Calculated properties

| formula | space group | system | observed | theory | result |
|---|---|---|---|---|---|
| trigonal Mg4Se3Te | P3m1 | - | - | DFT-r2SCAN | calculated electronic band gap 2.30 eV |
| tetragonal AgAlTe2 | I-42d | under biaxial strain of +0.8% in the (001) plane | - | DFT-PBE | ε⊥ (normal to the (001) plane) -1.047 % |
| trigonal WMoSe3Te | P3m1 | -4.5% axial strain along [1-100] at fixed cross-section | - | PBE+D3(BJ) | calculated electronic band gap 0.61 eV |
| orthorhombic In2GaP3 | Imm2 | - | - | DFT-PBEsol | calculated electronic band gap 0.81 eV |
| monoclinic Ga3AlO6 | Cm | under biaxial strain of -0.75% in the (010) plane | Al0.5Ga1.5O3 (alloy, monoclinic beta, C2/m): band gap 5.15 eV (film, XPS energy loss onset) | HSE06@PBE | calculated direct band gap 4.707 eV |
| orthorhombic Ba3B2N4 | P212121 | - | - | DFT-PBEsol | calculated direct band gap 2.676 eV |
| anatase HfO2 | - | - | HfO2 (phase not stated): band gap 5.65 eV (300 K) | HSE06@PBE | calculated electronic band gap 6.24 eV |
| HfZrO4 | P21/m | - | - | HSE06@PBE | calculated direct band gap 6.310 eV |